Computed values

formula  symmetry  system  method  calculated bandgap [eV]  measured
In7GaSe5S3  P3m1  at 3 GPa  r2SCANh  1.35  -
orthorhombic Ga6AlSb3As4  #44  -  PBEsol0  1.37  -
Rb2Ag2HfSe4  C222  -  HSE06 hybrid DFT  2.51  -
rhombohedral PtPdSi4  #166  -  DFT-LDA  0.00  -
δ-MoN  P63mc  at 5 GPa  DFT (PBEsol)  0.00  MoN (hexagonal, ordered, P63mc) at ambient pressure: band gap = 0 eV (a metal, no gap)
triclinic C6H12O6Re2S2  #2  at 8 GPa  HSE06 hybrid DFT  2.16  -
tetragonal Na2ZnSnSe4  #121  I-42m order with 100% unlike pairs  HSEsol  2.31  -
chalcopyrite magnesium silicon arsenide  -  -1.5% biaxial strain in the (100) plane  r2SCAN0  2.56  unstrained MgSiAs2 (I-42d): band gap = 1.83 eV
rhombohedral Pt3Cu2  #166  at 10 GPa  HSE06 hybrid DFT  0.00  -
beta-molybdenum monoboride  -  -  HSE06 hybrid DFT  0.00  band gap = 0 eV (β, metallic, no gap)
rhombohedral manganese disulfide (MnS2)  #166  -  PBEsol+DMFT  0.00  MnS2 (Pa-3): band gap = 2.0 eV (approximate value quoted from Zhou et al.)
monoclinic HgMg2Zn2SeTe4  #8  -  PBE0-1/3  2.24  -